Formula & Space group & Case & Functional & Remark & Result & observed \\
\hline
tetragonal Ir2CoNiAl4 & No. 123 & Ag-for-Ni substitution, on 1 of 4 sublattice sites & r2SCAN & - & electronic density of states near the Fermi level (within about 0.4 eV) 0.296 states/eV per atom; spin polarisation in the vicinity of the Fermi level 19.91 %; cell spin magnetic moment 3.316 μ_B; largest local spin magnetic moment μ_spin 1.104 μ_B & - \\
orthorhombic MgSn7O8 & No. 38 & - & HSE06+D3(BJ) & - & calculated VBM–CBM gap 1.4 eV & - \\
NaSrCuF6 & P312 & - & HISS & - & calculated HOMO-LUMO energy gap ΔE_HL 5.077 eV; largest local spin magnetic moment μ_spin 1.363 μ_B & - \\
orthorhombic UMnO4 & No. 74 & - & vdW-DF2 & - & largest local spin magnetic moment μ_spin 4.064 μ_B & - \\
TaW2N3 & P3m1 & - & HSE06 & - & electronic density of states near the Fermi level (within about 0.4 eV) 0.481 states/eV per atom & - \\
monoclinic CdInGaO4 & No. 8 & neutral Cd vacancy, 28-atom supercell, elemental reference states & PBEsol & - & energy of formation 4.7 eV & - \\
trigonal GaAl2As3 & No. 156 & - & HSE06@PBE & - & calculated direct gap E_g,dir 1.908 eV & - \\
tetragonal ZnCuO2 & No. 123 & - & SevenNet-l3i5 (machine-learned potential) & - & average volume per atom 10 Å³/atom & - \\
RbLiCrO4 & P31c & F substituting for O (5-fold site), 4.17% F & HSE06 & - & calculated HOMO-LUMO energy gap ΔE_HL 2.566 eV; cell spin magnetic moment 1 μ_B; largest local spin magnetic moment μ_spin 0.939 μ_B & - \\
tetragonal SrCa2Au3 & No. 123 & (110) slab, 10.3 Å thick layer & PBEsol & - & electronic density of states near the Fermi level (within about 0.2 eV) 0.729 states/eV per atom & - \\
BaLaTe2 & R-3m & (10-10) surface, 4.0 Å film & HSE06 & - & workfunction 2.7 eV & - \\
Sr4Fe4O11 & Cmmm & Se substituting for O (site 2 of 3), 1 in 22 & mBEEF & not the ground state & electronic density of states near the Fermi level (within about 0.4 eV) 0.201 states/eV per atom; spin polarisation in the vicinity of the Fermi level -46.35 %; cell spin magnetic moment 34.81 μ_B; largest local spin magnetic moment μ_spin 3.930 μ_B & - \\
tetragonal LaYMg5Cd & No. 123 & - & SevenNet-0 (machine-learned potential) & - & bulk modulus B_0 42 GPa & - \\
hexagonal Hf2Co3Al & No. 194 & (10-10) slab, 13.0 Å thick layer & SG4 & - & workfunction 3.8 eV & - \\
cubic Nb3Cr & No. 225 & (110) slab, 11.2 Å thick layer & HSE06 & - & calculated VBM–CBM gap 0.0 eV & - \\
rhombohedral Zr2GaN & No. 160 & (11-20) slab, 6.4 Å thick layer & PBEsol & - & electronic density of states near the Fermi level (within about 0.2 eV) 0.697 states/eV per atom & - \\
EuZnIn & Imm2 & - & PBEsol & - & net magnetization 2.3 Bohr magnetons per atom & EuZnIn (alloy, Imma): saturation moment per atom = 2.333 μB (in a saturating field, 5 K, magnetisation) \\
V3PO7 & - & (11-20) film, about 8 Å thick (on the ordered crystal's own axes) & PBEsol+U & - & ionization potential 4.6 eV & - \\
Cs4RuO4 & I4/m & (001) surface, 5.9 Å film & BEEF-vdW & not the ground state & net magnetization 0.2 Bohr magnetons per atom & - \\
orthorhombic Ti3Nb2Ru6Al & No. 25 & vanadium-for-Ti substitution (next to 8 Ru), on 1 of 6 sublattice sites & HSE06 & doubtful: the average over energy may be far from the value at the Fermi level itself, and can even change the other way & electronic density of states near the Fermi level (within about 0.4 eV) 0.269 states/eV per atom & - \\
Ti4Ta2C5 & C2/m & (110) surface, 4.4 Å film & r2SCAN & - & mean nearest-neighbour distance 2.039 Å; geometric slab thickness excluding atomic radii 3.414 Å; minimum atomic pair distance r_min 2.001 Å & - \\
tetragonal PtPd9Bi2 & No. 123 & neutral Bi vacancy, simulation box of 24 atoms & PBEsol & - & electronic density of states near the Fermi level (within about 0.4 eV) 1.150 states/eV per atom & - \\
tetragonal CaLa2Bi9 & No. 123 & neutral interstitial H, simulation box of 24 atoms & r2SCAN & - & max. displacement of host atoms 0.427 Å & - \\
hexagonal Sc6MnBi2 & No. 189 & - & r2SCAN & - & lattice parameter a 7.706 Å; lattice parameter c 3.998 Å & - \\